PBE+D3(BJ) run on HfTaSe4 (P2/m, #10), sheet, N = 2 layers finished: avg. NN distance rNN = 2.616 angstrom, vertical height h between the lowest and highest atoms = 9.391 angstrom, mean interlayer spacing ⟨d⟩ = 6.101 angstrom
PET-OMat-S (machine-learned potential) run on CaCu5-type lanthanum pentanickel (P6/mmm, #191), neutral vacant La site (Va_La), 36-atom simulation cell, La-rich chemical potentials finished: E_f = 4.51 eV
r²SCAN run on potassium (Im-3m, #229) (remark: doubtful) finished: cell length a = 5.346 angstrom, avg. NN distance rNN = 4.629 angstrom, min. internuclear distance = 4.629 angstrom [measured: a = 5.33 Å (bcc, 300 K)]
PBE+U run on (001) rutile vanadium dioxide surface, 7.1 Å thick (remark: doubtful) finished: ionisation energy = 5.68 eV
GGA-PBE run on (100) GaScO3 surface (C2/m, #12), 6.3 Å thick finished: ionisation energy = 6.63 eV
PBEsol+D3(BJ) run on (100) Ga2AlP3 surface (I-4m2, #119), 3.9 Å thick (remark: doubtful: it includes the strain energy of another functional's geometry) finished: surface energy per unit area = 1.00 J/m^2
RPBE run on YSc3InN5 (Cm, #8), neutral Li interstitial defect (Li_i), 30-atom cell, chemical potentials of the pure elements (remark: doubtful: it includes the strain energy of another functional's geometry) finished: E_f = 2.79 eV
GGA-PBEsol run on (11-20) InGaPSb surface (R3m, #160), 6.3 Å thick finished: EA = 4.82 eV
MS2 run on Hf2TiN3 (R32, #155) (remark: doubtful: it includes the strain energy of another functional's geometry) finished: ΔE_mix vs. P-6m2 TiN and P-6m2 HfN = 2.424 meV/atom
r²SCAN run on InGa2AsSb2 (I-4m2), Hf substituting for In, 1 in 5 finished: calculated largest gap near EF = 0.554 eV, calculated ε(lowest unoccupied) − ε(highest occupied) = 0.000 eV
PBE+D3(BJ) run on TaMoS4 (Pm), sheet, 2 layers finished: DOS within ~0.2 eV of EF = 0.467 states/eV per atom
GGA-PBEsol run on Sn3S4Se2, Cl substituting for S (site 2 of 4) in a sheet, 1 in 12 finished: cell length a = 3.733 angstrom, length of lattice vector b = 19.20 angstrom, vertical height h between the lowest and highest atoms = 3.183 angstrom, average nearest-neighbor distance at the 3-coordinate dopant site = 2.771 angstrom, per-atom area change ΔA/A0 = 0.708 %
GGA-PBEsol run on Mg3Zn2O5 (R-3m, #166), neutral vacant Mg site (Va_Mg) (site 2 of 2), supercell size: 40 atoms finished: average outward relaxation of the first-neighbor shell around the defect = 0.142 angstrom, maximum atomic displacement in the host lattice = 0.143 angstrom
r²SCAN run on CoCuAl (F-43m), (110) surface, 3.9 Å film (remark: doubtful) finished: WF = 4.29 eV
PET-MAD-S 1.6 (machine-learned potential) run on (10-10) Ba4HgCdSn2 surface (R-3m, #166), 6.9 Å thick finished: surface energy per unit area = 0.52 J/m^2
r²SCAN run on C15 CaAl2 (Fd-3m), neutral Ca vacancy, 24-atom cell finished: DOS within ~0.4 eV of EF = 0.505 states/eV per atom
r²SCAN run on (010) bismuth selenoiodide surface (Pnma, #62), 4.2 Å thick finished: ionisation energy = 6.34 eV [measured: BiSeI (Pnma): ionisation energy 6.3 eV (approximate, BiOI contamination on sample surface)]
PET-OMat-S (machine-learned potential) run on Zn3SO2 (Cmc21, #36) finished: cell volume per atom = 14.6 Å³/atom
r²SCAN run on Pb3Si2C (I-4m2, #119), neutral vacant Si site (Va_Si), supercell size: 30 atoms finished: average outward relaxation of the first-neighbor shell around the defect = -0.348 angstrom, maximum atomic displacement in the host lattice = 0.424 angstrom
DFT-LDA run on TiSn3O8 (Cmmm, #65), neutral H interstitial defect (H_i), supercell size: 24 atoms (remark: doubtful) finished: cell spin magnetic moment = 0.197 μ_B, largest single-site spin moment (m_max) = 0.072 μ_B
AM05 run on CuAg3Br4 (P-43m, #215) finished: harmonic average of the effective mass of holes over crystal directions = 0.717 m_0, VRH shear modulus G = 4.05 GPa, isotropic Young's modulus in the Voigt–Reuss–Hill (VRH) scheme = 11.68 GPa, highest phonon frequency at q = 0 for the cell used in the calculation = 153.3 cm⁻¹, ΔE_mix vs. F-43m AgBr and F-43m CuBr = 3.834 meV/atom, Poisson's ratio νH in the Hill approximation = 0.443
vdW-DF run on HfTa2NbC4 (C2/m, #12), neutral Nb on the Ta site (Nb_Ta), supercell size: 32 atoms finished: DOS within ~0.4 eV of EF = 0.311 states/eV per atom
MACE-MPA-0 (machine-learned potential) run on alpha-cristobalite silica finished: cell volume per atom = 15.5 Å³/atom [measured: volume 14.27 Å³/atom (diffraction)]
DFT-LDA run on Li2MgAg4Cd (R-3m, #166), In-for-Cd substitution (In_Cd), 1 of 4 replaced finished: DOS within ~0.4 eV of EF = 0.312 states/eV per atom